Calculated properties

* TiS2 [P42/nmc]: LDA stiffness matrix element C33 36.04 GPa, stiffness matrix element C44 8.64 GPa, Poisson's ratio from the Hill-averaged bulk and shear moduli 0.300
* La4Y3AlO12 [P-1], biaxial ε∥ = -2.4%, (100) plane: evGW@r2SCAN calculated electronic band gap 8.28 eV
* Pt3IrGe4 [C2/m]: HSE06 cell volume per atom 16.4 Å^3/atom
* MgCd3Zn2S6 [P3m1], biaxial ε∥ = -3%, (11-20) plane: PET-MAD-S 1.6 (machine-learned potential) cell volume per atom 22.4 Å^3/atom
* Ca5CrNi2O8 [P4/mmm]: r2SCAN calculated electronic band gap 0.00 eV
* AgCuHgGeSe4 [Ama2]: PBEsol formation energy -0.13 eV atom⁻¹
* LuCuBi2 [P4/nmm]: r2SCAN cell volume per atom 23.9 Å^3/atom
* RhPb2 [Fddd]: r2SCAN calculated electronic band gap 0.00 eV; vs expt.: RhPb2 (C16, I4/mcm): band gap = 0 eV (a metal, no gap)
* Ca2SnO4 [Pbam]: PET-MAD-S 1.6 (machine-learned potential) cell volume per atom 13.0 Å^3/atom; vs expt.: volume = 13.02 Å³/atom (diffraction)
* LaCo2GeSb [P4/nmm], at the lattice parameters of LaAg2GeSb: PBEsol+SOC density of states N(E) averaged over approximately EF ± 0.2 eV 1.335 states/eV per atom, maximum local spin moment 1.646 Bohr magnetons, maximum on-site orbital magnetic moment (absolute value) 0.161 Bohr magnetons
* TiZr3C3 [R3m]: r2SCAN density of states N(E) averaged over approximately EF ± 0.2 eV 0.390 states/eV per atom
* Sr2SnO4 [P4_2/ncm], +1% axial strain in the [001] direction: r2SCAN cell volume per atom 15.0 Å^3/atom